Computed values

[DFT-LDA] Cu2AlGaO4 (P-3m1) (remark: without LO-TO splitting): highest phonon wavenumber at q = 0 (without LO–TO splitting) = 799 cm⁻¹
[r2SCAN meta-GGA] Hg2STe (P4/mmm), on the lattice of Eu2STe (remark: without LO-TO splitting): highest phonon wavenumber at q = 0 (without LO–TO splitting) = 104 cm⁻¹
[DFT (PBE)] wurtzite InAs (P63mc) (remark: without LO-TO splitting): highest phonon wavenumber at q = 0 (without LO–TO splitting) = 200 cm⁻¹ [lab value: InAs (P63mc): highest zone-centre phonon = 217.2 cm⁻¹ (nanostructure, 78 K, Raman scattering)]
[PET-OMat-S (machine-learned potential)] ordered InP0.5Sb0.5 (C222) (remark: without LO-TO splitting): highest phonon wavenumber at q = 0 (without LO–TO splitting) = 180 cm⁻¹
[SevenNet-0 (machine-learned potential)] Rb2PbSeSO6 (R-3m) (remark: without LO-TO splitting): highest phonon wavenumber at q = 0 (without LO–TO splitting) = 862 cm⁻¹
[DFT (PBE)] PbAlAsSe (P4/mmm) (remark: without LO-TO splitting): highest phonon wavenumber at q = 0 (without LO–TO splitting) = 176 cm⁻¹
[r2SCAN meta-GGA] indium monotelluride-II (remark: without LO-TO splitting): highest phonon wavenumber at q = 0 (without LO–TO splitting) = 82 cm⁻¹
[DFT (PBE)] SrPbTi2O6 (I-42m) (remark: without LO-TO splitting): highest phonon wavenumber at q = 0 (without LO–TO splitting) = 774 cm⁻¹